DFT results

At the AM05 level, NiCa$_2$N$_2$ (I4/mmm, No. 139) (+3.6% shear, axes [001] and [110]) (remark: doubtful: the gap is so narrow that the bands may be crossed or inverted) shows a calculated E$_g$ of 0.11 eV.
According to EAM (force field), Pd$_7$Pt$_3$ (Amm2, No. 38) has a VRH shear modulus G of 60.17 GPa, a Young's modulus (Voigt–Reuss–Hill average) of 165.6 GPa, a ν$_{VRH}$ of 0.376, a polycrystalline longitudinal elastic wave velocity v$_l$ of 4.487 km/s, an isotropic aggregate V$_S$ of 2.000 km/s and a Debye characteristic temperature from elastic data of 274.4 K.
According to HSE06, Ga$_4$Si$_2$TeSe (I$\bar{4}$, No. 82) (at 1 GPa) has a lattice parameter a of 5.773 Å, a lattice parameter c of 11.61 Å, a mass per unit volume of 4.650 g/cc, a nearest-neighbor distance averaged over all atoms of 2.445 Å, a shortest Si nearest-neighbour distance of 2.379 Å and a first-shell Si bond distance (max.) of 2.398 Å.
At the HSE06 level, VMnKF$_6$ (P312, No. 149) ((0001) in-plane biaxial strain of -2%) shows a magnetization M of 0.78 μB per atom.
According to PBEsol, Cs$_6$OSe$_2$ (P$\bar{3}$m1, No. 164) (at 0.5 GPa) has an average electron effective mass of 0.31 m_e.
According to HSEsol, SnLi$_2$F$_6$ (R3, No. 146) has a calculated lowest direct band-gap energy E$_{dir}$ of 8.024 eV.
According to HSE06, BaCa3O4 (Cmmm) has a mass per unit volume of 4.249 g/cc, a nearest-neighbor distance averaged over all atoms of 2.455 Å, a lattice parameter a of 7.110 Å, a cell parameter along the b axis of 10.02 Å, a lattice parameter c of 3.527 Å and an average distance from the O site to its 6 nearest neighbors of 2.506 Å.
At the LDA level, ordered Mg$_{0.25}$Zn$_{0.75}$Se (P$\bar{4}$3m, No. 215) shows an average volume per atom of 23.2 A^3/atom.
According to HSE06, CaAu4In2 (I4/mmm) has a formation energy of -0.44 eV atom⁻¹.
According to HSE06, GaIr$_4$Mn$_3$ (Pmmm, No. 47) ((001) in-plane biaxial strain of -0.8%) has a near-Fermi-level density of states (DOS, window half-width ≈ 0.2 eV) of 0.423 states/eV per atom, a spin polarisation of the electronic states near the Fermi level of 37.56 % and a maximum site-projected spin moment of 3.918 Bohr magnetons.
According to r2SCAN+rVV10, Ni$_3$PtSe$_6$ (R3, No. 146) has a formation energy of -0.31 eV atom⁻¹.
According to LDA, Ir$_{10}$TiTa (Pmmm, No. 47) ((001) in-plane biaxial strain of +2%) has a near-Fermi-level density of states (DOS, window half-width ≈ 0.4 eV) of 0.797 states/eV per atom.
At the r2SCAN+D3(BJ) level, C$_4$H$_8$N$_{10}$O$_8$ (P$\bar{1}$, No. 2) (at 2 GPa) (remark: doubtful) shows an average electron effective mass of 4.20 m_e.
According to r2SCAN, VTi$_2$HfN$_4$ (Cm, No. 8) has a near-Fermi-level density of states (DOS, window half-width ≈ 0.4 eV) of 0.391 states/eV per atom and a maximum site-projected spin moment of 1.620 Bohr magnetons.
At the HSE06 level, AlZnNi$_4$Zr$_2$ (P$\bar{3}$m1, No. 164) shows a calculated E$_g$ of 0.00 eV.
According to TASK, GaZn$_3$Ag$_4$Ca$_2$ (P$\bar{4}$m2, No. 115) (remark: doubtful) has a near-Fermi-level density of states (DOS, window half-width ≈ 0.2 eV) of 0.369 states/eV per atom.
According to PBEsol0, Pb$_3$SSe$_2$ (P$\bar{3}$m1, No. 164) ((0001) in-plane biaxial strain of +0.75%) has a calculated lowest direct band-gap energy E$_{dir}$ of 1.214 eV.
At the HSE06+D3 level, C$_6$H$_6$IP (P2$_1$/m, No. 11) (at 2 GPa) shows a first-shell P bond distance (max.) of 1.721 Å and a dilatation ΔV/V of -17.40 %.
According to SCAN, In3GaAs3P (P4/mmm) (+1.2% biaxial strain in the (001) plane) has a calculated E$_g$ of 0.00 eV.
At the r2SCAN level, CoLaGe$_3$ (I4mm, No. 107) ((001) in-plane biaxial strain of +1%) shows an ε$_{zz}$ (z normal to the (001) plane) of -0.701 %.
According to r2SCAN, Tl$_2$Ba$_3$O$_6$ (I4/mmm, No. 139) (at the lattice parameters of Ba$_3$In$_2$O$_6$) has a nearest-neighbor distance averaged over all atoms of 2.269 Å and an average distance from the Tl site to its 5 nearest neighbors of 2.155 Å.
At the PBEsol level, L21 FeCo$_2$Ge shows a magnetization M of 1.34 μB per atom. In experiments on it, the saturation moment per atom is 1.427 μB (polycrystal, 1.8 K, VSM).
According to LDA, a sheet of NbSe2Cl2 (-1% uniaxial strain in its plane, at right angles to a shortest lattice vector) has a valence band maximum below the vacuum level of 5.49 eV.
At the r2SCAN50 level, GaHgSbS (R3m, No. 160) shows a calculated lowest direct band-gap energy E$_{dir}$ of 2.417 eV.